Calculated properties

1. (001) CoFe2Mn surface (I4/mmm, No. 139): DFT (r2SCAN) surface energy σ 2.5 J m⁻²
2. (110) Ca5Ba3Na2B6N12 surface (P2/m, No. 10): DFT (r2SCAN) (remark: may be polar) surface energy σ 1.2 J m⁻²
3. (230) Sn5In2Zn5N12 surface (Pc, No. 7): r²SCAN+rVV10 (remark: may be polar) surface energy σ 1.8 J m⁻²
4. Cu15Sb4BTe20 (P-4, No. 81): DFT (r2SCAN) net magnetization 0.0 μB per atom
5. InCdO2 (R-3m, No. 166): DFT (r2SCAN) net magnetization 0.0 μB per atom
6. bismuth oxytelluride (I4/mmm, No. 139): hybrid DFT (HSE06) theoretical band gap 0.3 eV
7. ScNa2SbSe4 (R-3m, No. 166): hybrid DFT (HSE06) theoretical E_g^dir 1.84 eV
8. InSiAsO6 (P312): r²SCAN+rVV10, averaged at 300 K ⟨m_h*⟩ 3.39 m0
9. iron(III) vanadate (P-1, No. 2), element: Li: r²SCAN+U mean lithium binding energy at interstitial sites 3.05 eV, average lithium insertion voltage 3.05 V, volume expansion upon Li insertion -15.1 %, lithium uptake in atoms per formula unit 1, energy above competing phases after full Li insertion 23 meV/atom
10. NaC6 (P6/mmm): DFT (r2SCAN) net magnetization 0.0 μB per atom
11. Al2CdAgLiS5 (C222, No. 21), Pd substituting for Ag (PdAg): r²SCAN+rVV10, against HSE06's band edges donor level below the CBM 2.62 eV, energy of the defect's acceptor level (E_VBM = 0) 2.12 eV, deepest defect energy level (above the VBM or below the CBM, whichever is closer) 1.20 eV, photon energy at the acceptor emission maximum 1.37 eV, classical capture barrier height in the configuration coordinate diagram 0.63 eV
12. LaAuSe (P63/mmc): r²SCAN+rVV10 average volume per atom 25 A^3/atom
13. L12 Rh3Th: DFT (r2SCAN) density ρ 13.00 g/cm3, cohesive energy 6.30 eV per atom, DOS(E_F) 0.77 per eV per atom
14. Zr3SbO8 (P1, No. 1): DFT (r2SCAN) average volume per atom 12 A^3/atom
15. RbGaH3 (P21/c), neutral Ga vacancy: r²SCANh vacancy-induced Δμ_tot 1 μB
16. GaCoFe2 (F-43m, No. 216): DFT (r2SCAN) net magnetization 1.6 μB per atom [lab value: GaCoFe2 (L2_1, Fm-3m): saturation moment per atom = 1.27 μB]
17. SnIr4Sb3 (Pmm2, No. 25): DFT (r2SCAN) elastic shear modulus 71 GPa, Young's modulus 187 GPa
18. V7B8O24 (P1, No. 1): r²SCAN+U net magnetization 0.3 μB per atom
19. Rb2GeBr4 (Pnma): hybrid DFT (HSE06) theoretical band gap 4.2 eV
20. (112) Pd2Ce3O8 surface (I4/mmm, No. 139): the study of adsorption in HSE06+D4 (starting from r²SCAN's structures) HSE06-D4 adsorption energy of H2O -1.53 eV, HSE06-D4 adsorption energy of NH3 -2.01 eV, E_ads(H2O) − E_ads(NH3) (HSE06+D4) 0.48 eV
21. SnTiNi2 (P4/mmm, No. 123): DFT (r2SCAN) formation energy from the elements -0.3 eV per atom [lab value: SnTiNi2 (Fm-3m): formation enthalpy = -187 kJ/mol (298 K, direct reaction calorimetry)]
22. GeSi7 (I-42m): DFT (r2SCAN) bulk modulus K 94 GPa
23. ordered CoGe0.5Si0.5 (P21, No. 4), compare: mixture: RPBE against the same mixture relaxed again RPBE energy relative to the mixture of competing phases 34 meV/atom
24. CaAs2O6 (P-31m, No. 162): DFT (r2SCAN) self-trapping energy for holes 0.90 eV, hole polaron level above the VBM 2.21 eV